Relaxed structures from a DFT study of Ru on Si's site in HfSiO4 (I41/amd)

They can include metastable forms and reference structures, such as a clean host or a free molecule. Learned potentials proposed many of the starting structures, and made any amorphous part.

A periodic cell (Hf42O168RuSi41, charge -1, atomic moments summing to 0.9 μB), relaxed in r2SCAN:
252
Lattice="-13.1625 0 5.9708 -6.5812 -13.1625 0 3.2906 3.2906 14.927" pbc="T T T"
O -4.501 -8.204 0.314
Si -3.288 -4.936 0.745
O -6.579 -12.784 0.841
O -6.577 -10.245 0.834
O -9.834 -12.732 1.838
O -3.292 -6.153 1.824
O -3.286 -3.718 1.824
Ru -6.592 -11.508 2.238
Si -6.579 -4.933 2.235
Hf -3.275 -1.634 2.241
O -7.795 -8.267 2.639
O -5.368 -8.263 2.639
O -1.212 -1.605 2.642
O -5.355 -1.64 2.655
O -11.958 -11.517 3.328
O -7.795 -4.933 3.315
O -5.362 -4.929 3.314
O -7.856 -11.525 3.642
Si -6.582 -8.247 3.725
Hf -9.868 -4.942 3.728
Hf -3.29 -4.934 3.723
Si -6.572 -1.644 3.734
Hf -9.874 -11.517 3.806
O -9.861 -7.009 4.149
O -3.302 -7.005 4.145
O -9.858 -2.869 4.137
O -3.279 -2.864 4.147
O -9.892 -9.437 4.165
O -3.312 -0.435 4.163
O -13.167 -9.447 4.816
O -13.161 -7.02 4.812
O -6.582 -7.002 4.784
O -6.577 -2.862 4.809
O -6.582 -0.43 4.817
O -6.583 -9.412 4.863
O 0 -0.461 4.867
Hf -13.18 -11.519 5.231
Si -9.877 -8.219 5.237
Hf -13.161 -4.951 5.231
Hf -6.583 -4.939 5.214
Si -9.863 -1.65 5.214
Si -3.294 -1.653 5.234
Hf -6.587 -11.518 5.314
O -17.642 -11.518 5.581
O -11.086 -4.941 5.635
O -8.656 -4.933 5.636
O -4.509 -4.931 5.63
O -2.074 -4.933 5.63
O -15.237 -11.518 5.664
O -11.124 -11.514 5.673
O -8.691 -11.513 5.773
O -15.236 -8.236 6.301
O -11.096 -8.217 6.314
O -8.667 -8.22 6.322
O -4.501 -8.222 6.315
O -11.079 -1.666 6.285
O -4.513 -1.653 6.311
O -8.653 -1.635 6.3
O -2.084 -1.648 6.319
Si -16.481 -11.516 6.722
Hf -13.167 -8.233 6.723
Hf -6.585 -8.226 6.714
Si -9.873 -4.93 6.717
Si -3.291 -4.932 6.707
Hf -13.158 -1.639 6.652
Hf -6.585 -1.645 6.72
Si -9.929 -11.511 6.778
O -13.168 -10.3 7.143
O -13.166 -6.163 7.132
O -6.589 -6.15 7.115
O -13.161 -3.732 7.125
O -6.591 -3.718 7.123
O -6.586 0.427 7.142
O -6.589 -10.286 7.179
O -0.006 0.416 7.18
O -16.5 -10.302 7.806
O -9.933 -10.291 7.85
O -9.876 -6.145 7.8
O -3.288 -6.148 7.783
O -9.875 -3.713 7.795
O -3.294 -3.717 7.788
O -9.917 0.433 7.807
O -3.352 0.43 7.847
Si -13.172 -11.518 8.221
Hf -16.467 -8.236 8.207
Hf -9.878 -8.218 8.224
Hf -3.288 -8.224 8.206
Si -13.163 -4.94 8.206
Si -6.59 -4.936 8.197
Hf -9.884 -1.631 8.208
Hf -3.296 -1.639 8.219
Si -0.005 1.647 8.236
O -14.387 -8.23 8.625
O -11.953 -8.221 8.632
O -7.804 -8.219 8.629
O -5.364 -8.22 8.626
O -11.948 -1.605 8.611
O -7.805 -1.642 8.622
O -5.373 -1.648 8.625
O -1.22 -1.65 8.627
O -14.382 -11.517 9.299
O -11.958 -11.514 9.307
O -14.38 -4.943 9.285
O -11.947 -4.943 9.287
O -7.803 -4.934 9.281
O -5.37 -4.937 9.267
O -1.225 1.646 9.31
O 1.222 1.647 9.295
O -18.482 -11.523 9.608
Hf -9.884 -11.51 9.73
Si -13.172 -8.225 9.706
Si -6.583 -8.224 9.702
Hf -9.875 -4.93 9.699
Hf -3.29 -4.921 9.671
Si -13.161 -1.624 9.698
Si -6.59 -1.642 9.702
Si 0.001 -1.646 9.699
Hf -16.465 -11.517 9.769
O -16.438 -9.435 10.131
O -9.869 -9.434 10.138
O -9.873 -7.002 10.123
O -3.289 -6.999 10.093
O -9.883 -2.863 10.117
O -3.293 -2.844 10.101
O -9.853 -0.435 10.132
O -3.29 -0.419 10.131
O -13.164 -9.439 10.789
O -6.587 -9.444 10.777
O -13.17 -7.008 10.782
O -6.587 -7.004 10.776
O -13.162 -2.869 10.755
O -6.592 -2.86 10.777
O -6.582 -0.429 10.785
O -0.002 -0.432 10.78
Si -16.452 -8.218 11.201
Si -9.87 -8.214 11.208
Si -3.292 -8.22 11.166
Hf -13.162 -4.931 11.186
Hf -6.585 -4.933 11.181
Si -9.869 -1.652 11.204
Si -3.29 -1.641 11.197
Hf -6.576 1.646 11.193
Hf 0.001 1.644 11.196
O -15.208 -11.519 11.636
O -11.089 -4.936 11.607
O -8.659 -4.933 11.603
O -4.511 -4.874 11.554
O -2.069 -4.874 11.554
O -2.073 1.649 11.62
O -4.504 1.651 11.62
O -17.643 -11.52 11.737
O -4.521 -8.22 12.225
O -15.233 -8.216 12.278
O -11.088 -8.217 12.282
O -8.655 -8.216 12.289
O -11.079 -1.652 12.29
O -8.651 -1.654 12.282
O -4.507 -1.642 12.273
O -2.071 -1.644 12.273
Si -3.29 -4.881 12.625
Hf -13.16 -8.223 12.69
Hf -6.581 -8.224 12.69
Si -9.872 -4.938 12.686
Hf -13.162 -1.645 12.686
Hf -6.579 -1.646 12.688
Hf 0.003 -1.648 12.683
Si -9.821 1.642 12.739
Si -3.286 1.652 12.698
O -13.146 -10.298 13.105
O -6.581 -10.308 13.09
O -13.153 -6.151 13.094
O -6.585 -6.143 13.084
O -13.157 -3.72 13.087
O -6.587 -3.717 13.092
O -6.567 0.426 13.103
O -0.004 0.423 13.097
O -3.29 -6.121 13.63
O -3.29 -3.688 13.734
O -16.392 -10.298 13.804
O -9.868 -10.295 13.775
O -9.871 -6.154 13.767
O -9.867 -3.727 13.768
O -9.812 0.419 13.809
O -3.285 0.434 13.772
Hf -3.291 -8.226 14.09
Hf -9.867 -8.224 14.192
Si -13.154 -4.934 14.169
Si -6.587 -4.934 14.17
Hf -9.866 -1.657 14.191
Hf -3.287 -1.636 14.185
Si -6.562 1.645 14.179
Si -0.002 1.642 14.174
O -5.396 -8.226 14.541
O -14.373 -8.221 14.592
O -11.942 -8.225 14.594
O -7.805 -8.226 14.622
O -11.941 -1.653 14.597
O -7.79 -1.66 14.596
O -5.36 -1.647 14.591
O -1.213 -1.64 14.591
O -14.374 -4.932 15.238
O -5.37 -4.917 15.242
O 1.215 1.623 15.245
O -11.941 -4.933 15.253
O -7.798 -4.949 15.257
O -7.772 1.643 15.261
O -5.347 1.642 15.26
O -1.214 1.656 15.259
Hf -3.29 -4.938 15.6
Si -13.159 -8.226 15.673
Si -6.56 -8.228 15.68
Hf -9.866 -4.944 15.675
Si -6.573 -1.657 15.673
Hf -9.855 1.63 15.674
Hf -3.28 1.65 15.682
O -16.453 -9.447 16.079
O -9.877 -9.443 16.095
O -9.879 -7.012 16.093
O -9.865 -2.88 16.088
O -3.288 -2.85 16.079
O -9.868 -0.454 16.088
O -3.285 -0.419 16.089
O -13.156 -9.447 16.745
O -13.158 -7.005 16.744
O -13.156 -2.861 16.749
O -6.542 -7.015 16.767
O -6.573 -2.872 16.754
O -6.57 -0.439 16.75
Si -9.877 -8.227 17.176
Hf -6.568 -4.951 17.168
Hf -13.156 -4.934 17.153
Si -9.868 -1.665 17.169
Hf -6.567 1.64 17.156
O -11.087 1.583 17.543
O -8.643 1.583 17.539
O -11.082 -4.939 17.577
O -8.649 -4.946 17.581
O -4.495 1.644 17.579
O -15.224 -8.221 18.194
O -11.086 -1.662 18.245
O -8.649 -1.665 18.244
O -11.097 -8.227 18.253
Si -9.865 1.589 18.609
Hf -13.166 -8.227 18.659
Si -9.867 -4.945 18.658
O -13.159 -6.144 19.055
O -13.153 -3.716 19.062
O -6.575 2.851 19.055
O -9.866 2.831 19.61
O -9.865 0.394 19.712
Si -13.155 -4.933 20.141
O -11.945 -1.651 20.562

A periodic cell (Hf42O168RuSi41, charge +1, atomic moments summing to 0.9 μB), relaxed in r2SCAN:
252
Lattice="-13.1625 0 5.9708 -6.5812 -13.1625 0 3.2906 3.2906 14.927" pbc="T T T"
O -4.513 -8.219 0.325
Si -3.288 -4.936 0.745
O -6.487 -12.795 0.986
O -6.684 -10.239 0.984
O -9.842 -12.723 1.842
O -3.296 -6.154 1.824
O -3.281 -3.718 1.825
Ru -6.585 -11.516 2.248
Si -6.579 -4.904 2.245
Hf -3.289 -1.646 2.241
O -5.376 -8.26 2.635
O -7.795 -8.249 2.649
O -1.204 -1.612 2.638
O -5.359 -1.631 2.657
O -11.984 -11.516 3.319
O -7.795 -4.926 3.321
O -5.362 -4.923 3.319
O -7.874 -11.416 3.487
Si -6.58 -8.237 3.734
Hf -9.87 -4.937 3.732
Hf -3.289 -4.935 3.732
Si -6.578 -1.64 3.734
Hf -9.976 -11.515 3.764
O -9.866 -7.014 4.143
O -3.303 -7.016 4.138
O -9.864 -2.863 4.142
O -3.277 -2.854 4.14
O -9.895 -9.447 4.152
O -3.296 -0.421 4.154
O -13.17 -9.456 4.811
O -6.554 -9.456 4.82
O -13.164 -7.029 4.81
O -6.578 -7.015 4.804
O -6.578 -2.859 4.811
O -6.585 -0.425 4.815
O -0.025 -0.418 4.823
Hf -13.195 -11.523 5.237
Si -9.875 -8.226 5.228
Hf -13.161 -4.972 5.215
Hf -6.582 -4.932 5.222
Si -9.869 -1.648 5.222
Si -3.289 -1.644 5.229
Hf -6.581 -11.518 5.346
O -17.688 -11.491 5.626
O -15.253 -11.516 5.648
O -11.09 -4.943 5.636
O -8.656 -4.937 5.636
O -4.507 -4.931 5.631
O -2.074 -4.933 5.631
O -11.112 -11.517 5.65
O -8.672 -11.519 5.678
O -15.244 -8.241 6.308
O -11.09 -8.226 6.308
O -8.652 -8.235 6.301
O -4.507 -8.229 6.305
O -11.088 -1.667 6.299
O -8.656 -1.639 6.306
O -4.508 -1.646 6.304
O -2.074 -1.642 6.309
Si -16.476 -11.516 6.717
Si -9.895 -11.516 6.739
Hf -13.164 -8.239 6.718
Hf -6.581 -8.213 6.722
Si -9.873 -4.938 6.716
Si -3.29 -4.932 6.711
Hf -13.157 -1.743 6.689
Hf -6.58 -1.651 6.718
O -13.162 -10.307 7.134
O -13.165 -6.176 7.13
O -6.582 -6.15 7.124
O -13.161 -3.755 7.134
O -6.584 -3.72 7.126
O -6.579 0.425 7.134
O -6.58 -10.302 7.158
O 0.004 0.431 7.158
O -16.493 -10.311 7.813
O -9.886 -10.297 7.811
O -9.871 -6.154 7.796
O -3.291 -6.149 7.787
O -9.876 -3.721 7.795
O -3.29 -3.716 7.793
O -9.896 0.431 7.8
O -3.307 0.428 7.81
Si -13.135 -11.523 8.21
Hf -16.453 -8.225 8.208
Hf -9.875 -8.224 8.214
Hf -3.289 -8.223 8.198
Si -13.162 -4.97 8.216
Si -6.583 -4.935 8.207
Hf -9.867 -1.651 8.21
Hf -3.291 -1.643 8.213
Si 0.007 1.646 8.244
O -14.383 -8.241 8.625
O -11.95 -8.234 8.624
O -7.798 -8.224 8.62
O -5.366 -8.224 8.62
O -11.949 -1.624 8.62
O -7.797 -1.643 8.622
O -5.366 -1.645 8.621
O -1.212 -1.645 8.622
O -14.349 -11.519 9.291
O -11.93 -11.518 9.296
O -14.38 -4.951 9.289
O -11.946 -4.95 9.29
O -7.799 -4.935 9.286
O -5.366 -4.935 9.283
O -1.215 1.645 9.306
O 1.23 1.646 9.302
O -18.455 -11.621 9.456
Hf -16.353 -11.52 9.736
Si -13.165 -8.234 9.704
Si -6.583 -8.225 9.702
Hf -9.87 -4.936 9.701
Hf -3.291 -4.924 9.688
Si -13.163 -1.636 9.707
Si -6.58 -1.643 9.703
Si 0.004 -1.645 9.703
Hf -3.283 1.649 9.713
O -16.448 -9.45 10.122
O -9.868 -9.44 10.121
O -9.873 -7.008 10.115
O -3.293 -7.002 10.096
O -9.877 -2.859 10.113
O -3.29 -2.852 10.11
O -9.848 -0.427 10.122
O -3.285 -0.422 10.118
O -13.16 -9.449 10.785
O -6.582 -9.442 10.782
O -13.166 -7.015 10.781
O -6.584 -7.009 10.782
O -13.164 -2.859 10.775
O -6.582 -2.859 10.782
O -6.577 -0.426 10.782
O 0.005 -0.429 10.783
Si -16.454 -8.227 11.195
Si -9.874 -8.222 11.197
Si -3.298 -8.224 11.158
Hf -13.161 -4.941 11.193
Hf -6.582 -4.932 11.19
Si -9.868 -1.647 11.198
Si -3.287 -1.639 11.194
Hf -6.548 1.644 11.209
Hf 0.008 1.643 11.205
O -17.651 -11.517 11.649
O -15.211 -11.52 11.619
O -11.088 -4.934 11.606
O -8.655 -4.935 11.605
O -4.508 -4.912 11.591
O -2.072 -4.911 11.59
O 2.08 1.621 11.601
O -4.492 1.652 11.615
O -2.063 1.653 11.615
O -4.512 -8.224 12.245
O -15.237 -8.224 12.272
O -11.089 -8.222 12.277
O -8.658 -8.221 12.278
O -11.09 -1.637 12.272
O -8.654 -1.65 12.279
O -4.503 -1.635 12.274
O -2.071 -1.637 12.275
Hf -13.162 -8.226 12.687
Hf -6.597 -8.227 12.682
Si -9.871 -4.935 12.684
Si -3.289 -4.908 12.664
Hf -13.163 -1.659 12.694
Hf -6.579 -1.647 12.688
Hf 0.003 -1.648 12.686
Si -9.844 1.643 12.707
Si -3.276 1.659 12.694
O -13.148 -10.302 13.104
O -6.574 -10.302 13.099
O -13.161 -6.152 13.095
O -6.573 -6.155 13.102
O -13.161 -3.722 13.095
O -6.582 -3.72 13.096
O -6.566 0.429 13.103
O 0.005 0.427 13.104
O -3.288 -6.132 13.723
O -16.428 -10.3 13.776
O -9.862 -10.289 13.773
O -9.87 -6.15 13.766
O -9.871 -3.72 13.765
O -3.288 -3.695 13.756
O -9.846 0.425 13.78
O -3.279 0.443 13.771
Hf -3.299 -8.225 14.064
Hf -9.877 -8.218 14.181
Si -13.161 -4.938 14.176
Si -6.582 -4.934 14.176
Hf -9.866 -1.652 14.183
Hf -3.287 -1.613 14.171
Si -6.568 1.645 14.184
Si 0.006 1.646 14.18
O -5.361 -8.252 14.581
O -14.38 -8.226 14.588
O -11.948 -8.224 14.594
O -7.798 -8.228 14.6
O -11.943 -1.648 14.592
O -7.791 -1.65 14.593
O -5.357 -1.643 14.594
O -1.215 -1.64 14.593
O -14.379 -4.934 15.252
O -11.946 -4.936 15.257
O -7.794 -4.941 15.261
O -5.362 -4.916 15.253
O -7.784 1.642 15.262
O -5.354 1.647 15.264
O 1.227 1.637 15.256
O -1.205 1.659 15.267
Hf -3.293 -4.839 15.64
Si -13.167 -8.227 15.67
Si -6.576 -8.228 15.67
Hf -9.872 -4.935 15.668
Si -6.574 -1.647 15.673
Hf -9.856 1.635 15.674
Hf -3.285 1.659 15.678
O -16.455 -9.449 16.073
O -9.884 -9.438 16.089
O -9.886 -7.006 16.086
O -9.868 -2.87 16.083
O -3.288 -2.828 16.089
O -9.868 -0.44 16.087
O -3.285 -0.406 16.088
O -13.168 -9.443 16.752
O -13.171 -7.01 16.75
O -6.565 -7.014 16.756
O -13.16 -2.861 16.753
O -6.573 -2.864 16.753
O -6.576 -0.432 16.754
Si -9.906 -8.222 17.161
Hf -13.161 -4.934 17.159
Hf -6.585 -4.933 17.166
Si -9.869 -1.656 17.164
Hf -6.572 1.643 17.164
O -11.089 -4.942 17.576
O -8.655 -4.948 17.578
O -8.647 1.622 17.568
O -4.502 1.653 17.582
O -15.246 -8.225 18.216
O -11.111 -8.226 18.249
O -11.084 -1.659 18.246
O -8.653 -1.662 18.245
Si -9.865 1.617 18.643
Hf -13.17 -8.223 18.651
Si -9.874 -4.951 18.654
O -13.169 -6.152 19.066
O -13.16 -3.719 19.07
O -6.591 2.866 19.075
O -9.865 0.402 19.731
O -9.871 2.843 19.699
Si -13.164 -4.937 20.146
O -11.942 -1.652 20.565

A periodic cell (Hf42O168RuSi41, charge +3, atomic moments summing to 0.9 μB), relaxed in r2SCAN with forces of up to 0.17 eV/Å left:
252
Lattice="-13.1625 0 5.9708 -6.5812 -13.1625 0 3.2906 3.2906 14.927" pbc="T T T"
O -4.517 -8.19 0.321
Si -3.282 -4.928 0.743
O -6.163 -10.123 1.171
O -3.291 -6.148 1.822
O -3.268 -3.712 1.824
O -9.946 -12.734 1.889
Ru -6.696 -11.456 2.108
Si -6.571 -4.865 2.252
Hf -3.296 -1.65 2.254
O -7.778 -8.293 2.619
O -1.188 -1.592 2.635
O -5.364 -8.192 2.654
O -5.357 -1.636 2.661
O -7.938 -11.679 3.292
O -7.788 -4.913 3.319
O -5.354 -4.911 3.32
O -12.015 -11.516 3.359
O -5.421 -11.494 3.37
Si -6.586 -8.239 3.732
Hf -9.864 -4.932 3.73
Hf -3.281 -4.933 3.74
Si -6.577 -1.635 3.738
Hf -10.05 -11.514 3.788
O -9.856 -7.019 4.132
O -3.289 -7.018 4.133
O -9.855 -2.859 4.141
O -3.264 -2.853 4.141
O -9.879 -9.453 4.168
O -3.297 -0.42 4.173
O -13.17 -9.464 4.814
O -6.607 -9.505 4.765
O -13.17 -7.038 4.807
O -6.599 -7.029 4.808
O -6.58 -2.856 4.813
O -6.581 -0.422 4.822
O 0.025 -0.386 4.789
Si -9.871 -8.223 5.229
Hf -13.157 -4.993 5.203
Hf -6.578 -4.927 5.226
Si -9.862 -1.646 5.222
Si -3.277 -1.649 5.238
Hf -13.201 -11.526 5.258
Hf -6.563 -11.528 5.376
O -17.671 -11.522 5.599
O -15.248 -11.52 5.646
O -8.655 -11.513 5.632
O -11.088 -4.946 5.635
O -8.653 -4.941 5.633
O -4.501 -4.936 5.634
O -2.069 -4.935 5.634
O -11.107 -11.518 5.668
O -15.246 -8.248 6.311
O -11.089 -8.222 6.305
O -8.65 -8.23 6.299
O -4.523 -8.243 6.28
O -11.089 -1.673 6.296
O -4.496 -1.657 6.312
O -8.655 -1.633 6.312
O -2.054 -1.638 6.308
Si -16.465 -11.525 6.711
Si -9.865 -11.517 6.731
Hf -13.159 -8.249 6.715
Hf -6.592 -8.202 6.715
Si -9.869 -4.944 6.714
Si -3.285 -4.936 6.715
Hf -13.146 -1.814 6.712
Hf -6.569 -1.653 6.722
O -19.376 -12.835 7.129
O -13.165 -10.313 7.14
O -6.566 -10.31 7.149
O -13.163 -6.191 7.129
O -6.575 -6.15 7.126
O -13.162 -3.781 7.133
O -6.578 -3.722 7.123
O -6.58 0.423 7.141
O 0.018 0.432 7.154
O -16.512 -10.314 7.8
O -9.859 -10.299 7.801
O -9.868 -6.156 7.797
O -3.288 -6.157 7.79
O -9.872 -3.726 7.794
O -3.28 -3.722 7.799
O -9.913 0.433 7.804
O -3.274 0.428 7.799
Si -13.132 -11.527 8.218
Hf -16.437 -8.205 8.205
Hf -9.881 -8.223 8.207
Hf -3.293 -8.227 8.184
Si -13.157 -4.996 8.224
Si -6.577 -4.932 8.208
Hf -9.852 -1.67 8.21
Hf -3.281 -1.647 8.216
Si 0.016 1.644 8.25
O -14.383 -8.248 8.626
O -11.95 -8.241 8.622
O -7.804 -8.227 8.597
O -5.371 -8.225 8.594
O -11.936 -1.69 8.624
O -7.791 -1.642 8.628
O -5.356 -1.644 8.625
O -1.201 -1.647 8.625
O -14.359 -11.521 9.29
O -11.927 -11.521 9.3
O -14.375 -4.958 9.292
O -11.941 -4.955 9.294
O -7.792 -4.929 9.287
O -5.362 -4.93 9.29
O -1.204 1.641 9.307
O 1.235 1.641 9.31
Hf -16.352 -11.526 9.711
Si -13.163 -8.239 9.705
Si -6.589 -8.226 9.662
Hf -9.863 -4.94 9.702
Hf -3.286 -4.926 9.694
Si -13.149 -1.64 9.711
Si -6.57 -1.639 9.706
Si 0.012 -1.648 9.709
Hf -3.272 1.648 9.711
O -16.459 -9.458 10.103
O -9.875 -9.44 10.118
O -9.879 -7.009 10.115
O -3.34 -7.006 10.103
O -9.861 -2.861 10.114
O -3.281 -2.858 10.119
O -9.873 -0.425 10.113
O -3.276 -0.42 10.114
O -13.161 -9.453 10.785
O -6.594 -9.437 10.755
O -13.164 -7.02 10.781
O -6.598 -7.013 10.752
O -6.571 -2.855 10.787
O -13.171 -2.849 10.79
O -6.573 -0.423 10.785
O 0.016 -0.429 10.79
Si -16.46 -8.236 11.183
Si -9.907 -8.223 11.188
Si -3.34 -8.229 11.152
Hf -13.155 -4.945 11.199
Hf -6.57 -4.915 11.184
Si -9.867 -1.647 11.196
Si -3.28 -1.635 11.191
Hf -6.539 1.641 11.219
Hf 0.024 1.631 11.207
O -17.648 -11.523 11.597
O -15.217 -11.522 11.6
O -11.079 -4.935 11.61
O -8.638 -4.948 11.61
O -4.501 -4.932 11.608
O -2.069 -4.94 11.613
O 2.091 1.635 11.615
O -4.479 1.663 11.616
O -2.042 1.675 11.619
O -15.247 -8.236 12.266
O -11.096 -8.222 12.291
O -8.684 -8.218 12.276
O -4.523 -8.231 12.312
O -11.087 -1.644 12.272
O -8.649 -1.643 12.273
O -4.494 -1.625 12.275
O -2.066 -1.626 12.277
Hf -6.668 -8.22 12.563
Hf -13.173 -8.23 12.681
Si -9.858 -4.938 12.684
Si -3.287 -4.927 12.683
Hf -13.152 -1.677 12.71
Hf -6.574 -1.647 12.691
Hf 0.011 -1.64 12.69
Si -9.848 1.641 12.689
Si -3.261 1.681 12.689
O -13.148 -10.301 13.105
O -6.509 -10.256 13.107
O -13.16 -6.158 13.097
O -6.52 -6.186 13.097
O -13.154 -3.729 13.103
O -6.569 -3.736 13.1
O -6.562 0.431 13.104
O 0.023 0.455 13.109
O -16.443 -10.304 13.76
O -9.835 -10.266 13.77
O -9.845 -6.159 13.764
O -3.29 -6.153 13.773
O -9.86 -3.725 13.767
O -3.291 -3.694 13.759
O -9.858 0.426 13.765
O -3.27 0.467 13.769
Hf -3.196 -8.246 13.995
Hf -9.875 -8.212 14.194
Si -6.564 -4.958 14.172
Si -13.157 -4.948 14.183
Hf -9.858 -1.65 14.178
Hf -3.282 -1.577 14.153
Si -6.564 1.647 14.186
Si 0.03 1.678 14.184
O -7.531 -8.214 14.539
O -14.379 -8.23 14.587
O -11.929 -8.223 14.599
O -7.782 -1.651 14.589
O -11.936 -1.65 14.595
O -5.347 -1.638 14.591
O -1.212 -1.631 14.593
O -4.911 -8.197 15.239
O -7.776 -4.956 15.258
O -5.342 -4.958 15.257
O -14.373 -4.942 15.264
O -11.936 -4.946 15.256
O -7.782 1.645 15.264
O -5.344 1.658 15.261
O -1.188 1.672 15.262
O 1.249 1.679 15.269
Hf -3.29 -4.739 15.643
Si -13.162 -8.227 15.664
Hf -9.863 -4.927 15.664
Si -6.566 -1.644 15.669
Hf -9.851 1.632 15.673
Hf -3.271 1.673 15.673
Si -6.478 -8.219 15.767
O -16.5 -9.451 16.072
O -9.831 -9.419 16.075
O -9.832 -7.012 16.075
O -9.859 -2.869 16.081
O -3.288 -2.788 16.087
O -9.858 -0.434 16.084
O -3.276 -0.381 16.084
O -13.16 -9.441 16.748
O -13.163 -7.014 16.749
O -6.555 -2.865 16.745
O -6.635 -7.006 16.832
O -13.155 -2.863 16.758
O -6.572 -0.43 16.752
Si -9.899 -8.216 17.16
Hf -13.158 -4.932 17.16
Hf -6.6 -4.924 17.174
Si -9.861 -1.653 17.16
Hf -6.566 1.641 17.163
O -11.087 -4.961 17.57
O -8.656 -4.942 17.58
O -8.641 1.641 17.584
O -4.496 1.672 17.578
O -15.253 -8.233 18.179
O -11.115 -8.225 18.23
O -11.076 -1.657 18.243
O -8.646 -1.663 18.242
Hf -13.141 -8.228 18.622
Si -9.878 -4.962 18.654
Si -9.856 1.623 18.658
O -13.176 -6.162 19.075
O -13.149 -3.719 19.068
O -6.587 2.87 19.075
O -9.862 0.403 19.742
O -9.862 2.85 19.742
Si -13.161 -4.935 20.144
O -11.937 -1.646 20.561
